With GGA-PBEsol, we obtain for Nd2NiO4 [I4/mmm, tetragonal] (+2% biaxial strain parallel to (110)) a volume of 13 Å³/atom. In the lab, unstrained Nd2NiO4 (I4/mmm) shows a volume of 12.96 Å³/atom (diffraction). Calculations on WMo3O12 [Pm] with rVV10 yield a volume of 13 Å³/atom. With r²SCAN, we obtain for AgW [Pm-3m, cubic] (at 8 GPa) a volume of 16 Å³/atom. Calculations on scrutinyite-type tin dioxide (uniaxial strain ε = -2.25% along [100]) with PET-OMat-S (machine-learned potential) yield a volume of 12 Å³/atom. In experiments on unstrained SnO2 (P42/mnm), the volume is 11.92 Å³/atom (diffraction). With GGA-PBE, we obtain for CHf3N3V [I4mm, tetragonal] (remark: doubtful) a volume of 11 Å³/atom. Calculations on Ga2AlAs3 [P3m1] with SevenNet-l3i5 (machine-learned potential) yield a volume of 24 Å³/atom. Calculations on SSeZr [Imma, orthorhombic] with GGA-PBE yield a volume of 25 Å³/atom. With GGA-PBE, we obtain for rutile MgF2 [P42/mnm] (+0.8% uniaxial strain along [110]) a volume of 11 Å³/atom. In the lab, unstrained MgF2 (P42/mnm) shows a volume of 10.73 Å³/atom (diffraction). With GGA-PBE, we obtain for 8H-silicon carbide (uniaxial strain ε = +0.5% along [1-100]) a volume of 11 Å³/atom. In experiments on unstrained SiC (8-layer polytype, P63mc), the volume is 10.34 Å³/atom (diffraction). Calculations on NbO4Ta [I4_1md, tetragonal] with GGA-PBEsol yield a volume of 12 Å³/atom. With GGA-PBEsol, we obtain for Al3InS6 [Cm, monoclinic] a volume of 20 Å³/atom. With PET-MAD-S 1.6 (machine-learned potential), we obtain for IrPtReV [Pmm2, orthorhombic] (-4.5% biaxial strain parallel to (001)) a volume of 13 Å³/atom. Calculations on titanium orthosilicate [F-43m, cubic] with LDA yield a volume of 20 Å³/atom. With r2SCAN+D3(BJ)-ATM, we obtain for PtS4Zr [P2/m, monoclinic] (-0.8% biaxial strain parallel to (100)) a volume of 21 Å³/atom. With r²SCAN, we obtain for Ni2In-type Cu2In a volume of 15 Å³/atom. Calculations on LaMn2NaO6 [P4/mmm, tetragonal] (uniaxial strain ε = -0.8% along [110]) with GGA-PBEsol (remark: not the ground state) yield a volume of 11 Å³/atom. Calculations on AlSi2Y2 [Immm, orthorhombic] (-0.75% biaxial strain parallel to (001)) with r²SCAN yield a volume of 20 Å³/atom. Experimentally, unstrained AlSi2Y2 (Immm) has a volume of 20.17 Å³/atom (diffraction). With GGA-PBEsol, we obtain for As3Ga5InP3 [Pm, monoclinic] (uniaxial strain ε = +1% along [001]) a volume of 22 Å³/atom. Calculations on Cd3SSe2 [R3] with Stillinger-Weber (force field) yield a volume of 27 Å³/atom. Calculations on ZrGeSi [Fdd2] (at 1.5 GPa) with GGA-PBE yield a volume of 17 Å³/atom. Calculations on AgFe3Ni2Pt6 [C2/m, monoclinic] (-2.4% biaxial strain parallel to (010)) with SevenNet-0 (machine-learned potential) yield a volume of 14 Å³/atom. With r²SCAN, we obtain for HfZr [P-6m2, hexagonal] a volume of 23 Å³/atom. Calculations on anatase TiO2 [I41/amd] (-1% biaxial strain in the (100) plane) with GGA-PBEsol yield a volume of 11 Å³/atom. Measurements on unstrained TiO2 (I41/amd) find a volume of 11.17 Å³/atom (diffraction). Calculations on GeO4Si [Cmmm, orthorhombic] (+0.5% biaxial strain parallel to (100)) with rigid-ion Morse (force field) yield a volume of 9 Å³/atom. Calculations on H12N6O4Pd [C2/m, monoclinic] with rev-vdW-DF2 yield a volume of 9 Å³/atom. With PET-OMAD-S+D3(BJ) (machine-learned potential), we obtain for GaIn3S2Se2 [P3m1, trigonal] (-1.5% biaxial strain parallel to (0001)) a volume of 24 Å³/atom. Calculations on Cd4MgO5 [R3m, rhombohedral] with LDA yield a volume of 15 Å³/atom. Calculations on Fe3O6S [R3, rhombohedral] with PET-OMat-S (machine-learned potential) yield a volume of 13 Å³/atom. With PET-MAD-S 1.6 (machine-learned potential), we obtain for N7W3Zr4 [C2/m, monoclinic] a volume of 11 Å³/atom. Calculations on C2GeSi [P-6m2, hexagonal] (at 8 GPa) with GFN1-xTB (tight binding) yield a volume of 14 Å³/atom. Calculations on GeSi2N4 [Pm] (+0.8% uniaxial strain along [001]) with GFN1-xTB (tight binding) yield a volume of 12 Å³/atom. With PET-OMat-S (machine-learned potential), we obtain for Br3CsTi [P6_3/mmc, hexagonal] (+3% biaxial strain parallel to (0001)) a volume of 35 Å³/atom. In experiments on unstrained Br3CsTi (P63/mmc), the volume is 32.27 Å³/atom (diffraction).